Computed values

Crystal & Space group & System & Functional & Remark & Result & experiment \\
\hline
NaKNiF4 & I4mm & +1.2% biaxial strain in the (001) plane & DFT (PBEsol) & - & cell length a 4.004 Å; unit cell dimension c 12.28 Å; mass per unit volume 3.320 g cm⁻³; average nearest-neighbor distance 2.104 Å; minimum first-shell distance around Na 2.388 Å; maximum first-shell bond length around sodium 2.838 Å & - \\
Ru5Cu3 & Im-3m & - & DFT (PBEsol) & - & near-Fermi-level density of states (DOS, window half-width ≈ 0.2 eV) 1.527 states/eV per atom; electron spin polarization in an energy window around EF 45.24 %; maximum site-projected spin moment 1.109 μB & - \\
γ′-tetracobalt nitride & - & spins ferromagnetic & DFT (r2SCAN) & - & net magnetic moment μ 1.3 μB per atom & - \\
alpha-Sn & Fd-3m & +0.8% uniaxial strain along [001] & PET-OMAD-S (machine-learned potential) & without LO-TO splitting & highest phonon wavenumber at q = 0 (without LO–TO splitting) 184 cm-1 & Sn (diamond cubic (alpha-Sn), Fd-3m): highest zone-centre phonon 198 cm⁻¹ (film, 300 K, Raman spectroscopy) \\
InGaSeTe & - & sheet, +2.4% biaxial strain in its plane & AM05 & doubtful & ionisation energy 5.2 eV & - \\
GeBiSb3Te7 & P3m1 & - & rev-vdW-DF2 & - & E_form -0.1 eV per atom & - \\
ordered AlAs0.5Sb0.5 & R3m & +3% uniaxial strain along [11-20] & SevenNet-0 (machine-learned potential) & - & strain-induced change in total energy 3.999 meV/atom; longitudinal stress in uniaxial tension (+) or compression (−) 1.592 GPa & - \\
K3CuCr2O8 & P-3m1 & - & DFT (PBEsol) & - & E_form -1.9 eV per atom & - \\
ZrFe6Ge6 & P6/mmm & -1.2% biaxial strain in the (11-20) plane & DFT (r2SCAN) & - & calculated band gap 0.0 eV & - \\
magnesium cobaltite & Pmmn & -3.6% biaxial strain in the (100) plane, other dimensions held & DFT (r2SCAN) & - & strain-induced change in total energy 35.83 meV/atom; direction-averaged in-plane stress σip (positive for tension) -18.21 GPa & - \\
Cr3Fe3Sn2 & P-6m2 & - & DFT (PBE) & - & net magnetic moment μ 0.9 μB per atom & - \\
Sb2AlP3 & P3m1 & - & PET-OMat-S (machine-learned potential) & - & atomic volume 29 Å³/atom & - \\
RuCoNi2Si8 & Cm & - & PET-OMat-S (machine-learned potential) & - & Voigt–Reuss–Hill shear modulus 41.29 GPa; aggregate Young's modulus Y (VRH) 113.9 GPa & - \\
Pb2FeNbO6 & Amm2 & - & PET-OMat-S (machine-learned potential) & - & minimum optical phonon frequency ω_min at the Γ point (imaginary modes negative) 43.67 cm-1 & - \\
ordered Ta0.5Nb0.5Co3 & P4/mmm & - & DFT (PBEsol) & - & near-Fermi-level density of states (DOS, window half-width ≈ 0.2 eV) 0.914 states/eV per atom & - \\
FeSi & F-43m & - & DFT (PBEsol) & - & atomic volume 17 Å³/atom & - \\
YGa2AlN4 & P2/m & - & r2SCAN+rVV10 & - & atomic volume 11 Å³/atom & - \\
Y6InC2Pb & P4/mmm & - & PET-OMAD-S (machine-learned potential) & - & atomic volume 23 Å³/atom & - \\
CaCdAsI & Pmm2 & at 1 GPa & DFT (PBE) & - & conduction-band effective mass 0.22 m0 & - \\
MoRu11 & R32 & -1% uniaxial strain along [1-100] & vdW-DF & - & near-Fermi-level density of states (DOS, window half-width ≈ 0.4 eV) 0.919 states/eV per atom & - \\
ilmenite-type lithium metaarsenate & - & - & DFT (PBEsol) & - & atomic volume 10 Å³/atom & volume 9.48 Å³/atom (diffraction) \\
HgZnSSe & R3m & +1.5% biaxial strain in the (0001) plane & DFT (PBEsol) & doubtful & calculated band gap 0.2 eV & - \\
YAlN2 & R-3m & - & DFT (LDA) & - & Voigt–Reuss–Hill shear modulus 103.8 GPa; aggregate Young's modulus Y (VRH) 266.3 GPa; elastic stiffness c11 358.1 GPa; elastic stiffness c12 140.6 GPa; elastic stiffness c13 100.6 GPa & - \\
FeBrI & R3m & - & rev-vdW-DF2 & - & mass per unit volume 5.352 g cm⁻³; average nearest-neighbor distance 2.683 Å; cell length a 3.827 Å; unit cell dimension c 19.27 Å; mean distance d_avg of the 6 nearest atoms from the Fe site 2.706 Å & - \\
GaAlN2 & Pmn21 & - & DFT (r2SCAN) & - & E_form -1.2 eV per atom & - \\
AlNO4 & P3121 & +4.5% shear strain between [0001] and [1-100] & DFT (PBEsol) & - & conduction-band effective mass 0.56 m0 & - \\
beta-gallium sesquioxide & C2/m & - & DFT (PBEsol) & - & total-energy difference E − E_R-3c -8.70 meV/atom & - \\
TiWO5 & Cc & +0.8% biaxial strain in the (100) plane & DFT (PBE) & - & direction-averaged hole mass mh (harmonic mean) 3.314 m0; strain-induced change in total energy 0.807 meV/atom; direction-averaged in-plane stress σip (positive for tension) 1.720 GPa & - \\
LaScO3 & P3m1 & - & DFT (LDA) & - & minimum optical phonon frequency ω_min at the Γ point (imaginary modes negative) 140.4 cm-1; relative permittivity εr (electronic contribution, averaged over directions) 5.125; direction-averaged n(0) 2.264; birefringence (ne − no) -0.053 & LaScO3 (Pnma): refractive index 2.15 (film, ellipsometry at 400 nm) \\
WMoS2Se2 & P-6m2 & - & PBE0 & - & calculated band gap 1.7 eV & WMoS2Se2 (alloy, P63/mmc): optical gap 1.74 eV (nanostructure, UV-Vis absorbance) \\
SnSi2GeO8 & P-1 & - & DFT (LDA) & - & direction-averaged hole mass mh (harmonic mean) 1.337 m0 & - \\
Ba3Sn2TiO9 & P4/mmm & -1.6% biaxial strain in the (100) plane & DFT (PBEsol) & - & calculated lowest direct bandgap 2.028 eV & - \\